| crystal | space group | case | measured | method | average volume per atom [Å³ per atom] |
|---|---|---|---|---|---|
| ScInN2 | R3m | - | - | PBEsol | 14.8 |
| CsTlO2 | R3m | - | - | PBEsol | 18.1 |
| Ga2La2Sc | No. 71 | - | - | PBEsol | 25.6 |
| AuFe4Nb | No. 216 | - | - | HSE06 | 14.1 |
| ordered PdNiGe0.5Si0.5 | No. 99 | - | - | LAK | 13.7 |
| GaZr3 | No. 194 | - | - | TPSS | 20.4 |
| ordered Si0.5Ge2.5Sb4 | No. 9 | - | - | PBEsol | 30.0 |
| CoGe4Mn2NiY2 | No. 21 | - | - | r2SCAN+rVV10 | 16.6 |
| Ga2S3 (gallium(III) sulfide) | No. 44 | under biaxial strain of -0.5% in the (001) plane | unstrained Ga2S3 (Cc): volume = 21.34 Å³/atom (294 K, diffraction) | SCAN+rVV10 | 21.2 |
| BaCuGe3 | No. 107 | - | - | vdW-DF2 | 24.7 |
| MoNTi | No. 74 | - | - | LDA | 11.6 |
| BaO6PbZr2 | No. 44 | - | - | SevenNet-l3i5+D3(BJ) (machine-learned potential) | 15.0 |
| ordered Cd0.75Zn0.25S0.75Te0.25 | No. 6 | - | - | HSE06 | 26.3 |
| half-Heusler BiCoZr | - | [110] axis strained uniaxially by -1% | - | LDA | 18.8 |
| SiC (silicon carbide) | No. 156 | - | SiC (R3m): volume = 10.33 Å³/atom (diffraction) | BEEF-vdW | 10.5 |
| CeGa6Pd | No. 123 | - | - | optPBE-vdW | 19.4 |
| TiWRu4Al2 | P4/mmm | - | - | optB88-vdW | 14.2 |
| GeNaP | No. 156 | - | - | r2SCAN-L | 21.7 |
| Be3S5SeZn3 | No. 156 | - | - | r2SCAN | 17.5 |
| CuO6Sc3 | No. 2 | under biaxial strain of +3% in the (010) plane | - | MACE-MPA-0 (machine-learned potential) | 11.7 |
| SrGe4Se5 | Immm | - | - | r2SCAN | 24.2 |
| Nb2TiC3 | Immm | - | - | r2SCAN+SOC | 10.9 |
| BrLi2N3 | No. 127 | - | - | HSE06 | 14.8 |
| AsGa3PSb | No. 21 | - | - | PBEsol | 23.6 |